{"compound": "Ti2Cr2CN3", "space_group": "Cmmm", "system": "1 + 1 superlattice", "method": "LDA", "density of states within about 0.4 eV of the Fermi level [states/eV per atom]": 0.642, "spin polarisation near the Fermi level [%]": 19.53, "largest spin moment on one atom [μB]": 1.207}
{"compound": "Nb6AlGa", "space_group": "Pm-3", "system": "1 + 1 superlattice", "method": "BLYP", "density of states within about 0.4 eV of the Fermi level [states/eV per atom]": 1.248}
{"compound": "MgZnCd2O4", "space_group": "P4/mmm", "system": "1 + 1 superlattice", "method": "PBEsol", "density of states within about 0.4 eV of the Fermi level [states/eV per atom]": 0.029}
{"compound": "Zr2CN", "space_group": "P-3m1", "system": "1 + 1 superlattice", "method": "TPSS", "density of states within about 0.4 eV of the Fermi level [states/eV per atom]": 0.339}
{"compound": "TaMoW6", "space_group": "R-3m", "system": "1 + 1 superlattice", "method": "LDA", "density of states within about 0.4 eV of the Fermi level [states/eV per atom]": 0.454}
{"compound": "TaPbS2", "space_group": "P63/mmc", "method": "PBE", "remark": "doubtful", "density of states within about 0.4 eV of the Fermi level [states/eV per atom]": 0.328}
{"compound": "2H-silver", "method": "r2SCAN+D3(BJ)", "density of states within about 0.4 eV of the Fermi level [states/eV per atom]": 0.261}
{"compound": "HfTiSi2", "space_group": "P21/m", "method": "r²SCAN", "density of states within about 0.4 eV of the Fermi level [states/eV per atom]": 0.328}
{"compound": "HfSnH4", "space_group": "R-3m", "method": "AM05", "density of states within about 0.4 eV of the Fermi level [states/eV per atom]": 0.241}
{"compound": "InMnO3", "space_group": "P63/mmc", "measured": "InMnO3 (hexagonal manganite, P63cm): ordered moment 3.25 μB (for Mn, 1.5 K, neutron powder diffraction)", "method": "PBEsol", "remark": "not the ground state", "density of states within about 0.4 eV of the Fermi level [states/eV per atom]": 0.170, "largest spin moment on one atom [μB]": 3.337}
{"compound": "HfCo2Si", "space_group": "P4/mmm", "method": "PBEsol", "density of states within about 0.4 eV of the Fermi level [states/eV per atom]": 0.692}
{"compound": "HgGeN2", "space_group": "P3m1", "method": "PBEsol", "remark": "doubtful", "density of states within about 0.4 eV of the Fermi level [states/eV per atom]": 0.166}
{"compound": "AgCuSn", "space_group": "I4/mmm", "method": "LDA", "density of states within about 0.4 eV of the Fermi level [states/eV per atom]": 0.336}
{"compound": "Ti2InN", "space_group": "P63/mmc", "method": "LDA", "density of states within about 0.4 eV of the Fermi level [states/eV per atom]": 0.530}
{"compound": "In3AlN2Sb2", "space_group": "Pmm2", "method": "revTPSS", "density of states within about 0.4 eV of the Fermi level [states/eV per atom]": 0.321}
{"compound": "TaNbW2S4Se4", "space_group": "Pm", "system": "2 + 2 superlattice", "method": "r2SCAN+D3(BJ)", "density of states within about 0.4 eV of the Fermi level [states/eV per atom]": 0.400}
{"compound": "fcc nickel", "measured": "ordered moment 0.62 μB (for Ni, neutron scattering), plasma energy 4.88 eV (Drude fit by eye to infrared optical constants); Ni (Fm-3m): product of resistivity and mean free path 18.3 10⁻¹⁶ Ω m² (film, 295 K, by Fuchs' model, Fuchs-Sondheimer fit of resistivity against thickness)", "method": "WC", "density of states within about 0.4 eV of the Fermi level [states/eV per atom]": 1.582, "spin polarisation near the Fermi level [%]": -65.28, "largest spin moment on one atom [μB]": 0.653, "Drude plasma energy (mean over directions) [eV]": 7.004, "resistivity times mean free path, ρλ (mean over directions) [10⁻¹⁶ Ω m²]": 4.079}
{"compound": "CoPtPdNi", "space_group": "Pmmm", "method": "PBEsol", "density of states within about 0.4 eV of the Fermi level [states/eV per atom]": 1.416, "spin polarisation near the Fermi level [%]": -63.19, "largest spin moment on one atom [μB]": 1.974}
{"compound": "MoVS4", "space_group": "P-6m2", "method": "rev-vdW-DF2", "density of states within about 0.4 eV of the Fermi level [states/eV per atom]": 0.319, "spin polarisation near the Fermi level [%]": -15.54, "largest spin moment on one atom [μB]": 0.648}
{"compound": "Ba2AgAuBi2", "space_group": "P-6m2", "system": "1 + 1 superlattice", "method": "r²SCAN", "density of states within about 0.4 eV of the Fermi level [states/eV per atom]": 0.070}
{"compound": "TaNbSi2C4", "space_group": "P3m1", "system": "2 + 2 superlattice", "method": "PBEsol", "density of states within about 0.4 eV of the Fermi level [states/eV per atom]": 0.375}
{"compound": "Bi2FeRuO6", "space_group": "R3", "system": "1 + 1 superlattice", "method": "PBEsol", "remark": "doubtful: the average over energy may be far from the value at the Fermi level itself, and can even change the other way", "density of states within about 0.4 eV of the Fermi level [states/eV per atom]": 0.694}
{"compound": "GaZnSb", "space_group": "F-43m", "method": "LDA", "density of states within about 0.4 eV of the Fermi level [states/eV per atom]": 0.289}
{"compound": "NiWNb2Mo4", "space_group": "P4/nmm", "system": "2 + 2 superlattice", "method": "PBE", "density of states within about 0.4 eV of the Fermi level [states/eV per atom]": 1.024, "shear modulus (Hill average) [GPa]": 84.79, "Young's modulus (Hill average) [GPa]": 226.2}
{"compound": "Ga3PAsSb", "space_group": "P3m1", "method": "r2SCAN+D3(BJ)", "density of states within about 0.4 eV of the Fermi level [states/eV per atom]": 0.027}
{"compound": "TaNbW2C2N2", "space_group": "Pmm2", "system": "1 + 1 superlattice", "method": "PBEsol", "density of states within about 0.4 eV of the Fermi level [states/eV per atom]": 0.138}
{"compound": "BaPtAs", "space_group": "P63/mmc", "method": "PBE", "density of states within about 0.4 eV of the Fermi level [states/eV per atom]": 0.570}
{"compound": "PdNiSeTe", "space_group": "P3m1", "method": "rSCAN", "density of states within about 0.4 eV of the Fermi level [states/eV per atom]": 0.583}
{"compound": "Ti2TaVMo2", "space_group": "Imm2", "system": "1 + 1 superlattice", "method": "PBE", "density of states within about 0.4 eV of the Fermi level [states/eV per atom]": 0.876}
{"compound": "CuNiMnIn", "space_group": "P4/nmm", "system": "1 + 1 superlattice", "method": "PBEsol", "density of states within about 0.4 eV of the Fermi level [states/eV per atom]": 0.561, "spin polarisation near the Fermi level [%]": -28.65, "largest spin moment on one atom [μB]": 3.482}
{"compound": "CdZnO2", "space_group": "P4/mmm", "method": "PBE", "remark": "doubtful", "density of states within about 0.4 eV of the Fermi level [states/eV per atom]": 0.037}
{"compound": "FeCoNi", "space_group": "I4mm", "method": "PBEsol", "density of states within about 0.4 eV of the Fermi level [states/eV per atom]": 1.108, "spin polarisation near the Fermi level [%]": -52.50, "largest spin moment on one atom [μB]": 2.496}